Computed values

MoO₃ (space group P2₁2₁2₁) was studied in r2SCAN, where its volume equals 13.7 Å³/atom. Experimentally, MoO3 (Pnma) has a volume of 12.69 Å³/atom (diffraction).
Li₂O₅Zn₄ (space group Pnnm) was studied in r2SCAN, where its volume equals 10.9 Å³/atom.
Al₂MnNi (space group I4/mmm) was studied in r2SCAN, where its volume equals 12.7 Å³/atom.
IrZr₂ (space group I4/mcm) was studied in r2SCAN, where its volume equals 20.4 Å³/atom.
Within r2SCAN, Ba₃Ir₂O₉ (space group P6₃/mmc) is found to have a volume of 15.3 Å³/atom.
Within r2SCAN, Al₂Fe₂GaTe₂ (space group P3̄m1) is found to have a volume of 21.6 Å³/atom.
Within r2SCAN, Cs6PtBi2 (space group R-3m) is found to have a volume of 47.8 Å³/atom.
ordered Sn₀.₅Ge₀.₂₅Si₀.₂₅ (space group I4̄2d) was studied in HSE06+D3, where its volume equals 26.9 Å³/atom.
Ga₂O₇Pt₂ (space group C2/m) was studied in r2SCAN, where its volume equals 11.8 Å³/atom.
BaWNF5 (space group Pna21) was studied in HSE06, where its volume equals 15.0 Å³/atom.
ordered ZnTe₀.₇₅Se₀.₂₅ (space group P4̄3m) was studied in r²SCAN+rVV10, where its volume equals 26.7 Å³/atom.
HfN (space group P6₃/mmc) was studied in r2SCAN, where its volume equals 11.8 Å³/atom. Measurements on HfN (Fm-3m) find a volume of 11.53 Å³/atom (diffraction).
Within r2SCAN, NaLi3Ag2BiSb (space group P-4m2) is found to have a volume of 19.8 Å³/atom.
Within r²SCAN+rVV10, Ag3TaTe4 (space group P-43m) is found to have a volume of 32.0 Å³/atom.
Within r2SCAN, AlLi₂NbO₄ (space group P6₃/mmc) is found to have a volume of 8.9 Å³/atom.
BBe₈C₃ (space group Pm3̄m) was studied in r2SCAN, where its volume equals 7.0 Å³/atom.